Computed values

[DFT-r2SCAN] ErVO4 (I41/a), neutral V vacancy (remark: 4f moments left out): change of the net moment by a vacancy = 1 μB
[r²SCAN+D4] ordered Zr0.5Ti0.5Te2 (P2/m): net magnetic moment = 0.00 μB/atom
[DFT-r2SCAN] La7Ni16 (I-42m): formation energy = -0.28 eV/atom
[DFT-r2SCAN] PrMoN2 (Pnma): bulk modulus = 146 GPa
[r²SCAN+rVV10] La5Te7 (P-1): net magnetic moment = 0.00 μB/atom
[r²SCAN, against HSE06's band edges] FeGeSi30 (P1), interstitial Se: defect's acceptor level, above the valence-band top = 1.15 eV
[DFT-r2SCAN] ScRe2O6 (P21/c): density = 8.51 g/cm³, energy above competing phases = 4 meV/atom, cohesive energy = 6.30 eV/atom, states at Fermi level = 0.33 per eV per atom
[DFT-HSE06] LiSrN (Pnma): calculated band gap = 1.63 eV
[DD-r²SCANH with spin-orbit coupling] Bi3ScO6 (Ia-3): excess of the least direct gap over the band gap by DD-r2SCANH = 0.08 eV
[DFT-r2SCAN] Sc3GeC (Pm-3m): volume = 17.4 Å³/atom
[r²SCAN+U] BaMn(PO4)F2 (P21/c): formation energy = -2.99 eV/atom
[r²SCAN+rVV10] Sc7Ru2Te2 (Imm2): shear modulus = 40 GPa, Young's modulus = 102 GPa
[r²SCAN0] BaPdHf7O16 (P1): volume = 12.5 Å³/atom
[r²SCAN, for its lowest face] CaMnRuGe2 (I-4m2): surface energy = 1.17 J/m², work function = 2.20 eV
[DFT-PBEsol] A15 V3As (Pm-3n), (111) surface: surface energy = 2.64 J/m2
[DFT-r2SCAN] Ni2TiO4 (Fd-3m): shear modulus = 73 GPa, Young's modulus = 195 GPa
[DFT-r2SCAN] L12 LaPd3 (Pm-3m), (221) surface: surface energy = 1.34 J/m2
[the study of adsorption in HSE06+D4 (starting from r²SCAN's structures)] Zr3O (R-3c), (11-23) surface: adsorption energy of H by HSE06+D4 = -1.50 eV
[DFT-r2SCAN] AgMg2AlS4(102) surface (I-42m): ionization energy = 5.85 eV
[G0W0 from r²SCAN, before the exciton] rhombohedral Al4C3: calculated band gap by G0W0, before the exciton = 2.40 eV
[r²SCAN+rVV10] C6H4SBr2 (P21/c): net magnetic moment = 0.00 μB/atom
[DFT-r2SCAN] Ba3O2Br (P-3m1): calculated band gap = 0.00 eV
[DFT-r2SCAN] B1 LiCl: volume = 16.7 Å³/atom; vs experiment: volume 17.00 Å³/atom (diffraction)
[DFT-HSE06] wolframite-type FeNbO4: strength of the strongest infrared line in HSE06 = 1746 km/mol per formula unit, strength per volume of all the infrared lines in HSE06 = 147.29 km/mol per Å³, share of the strongest infrared line in the strength of all, in HSE06 = 18 %, highest vibration at Γ, without the longitudinal shift, in HSE06 = 829 cm⁻¹; vs experiment: highest zone-centre phonon 818 cm⁻¹ (monoclinic, Ag, highest Raman-active mode, Raman spectroscopy)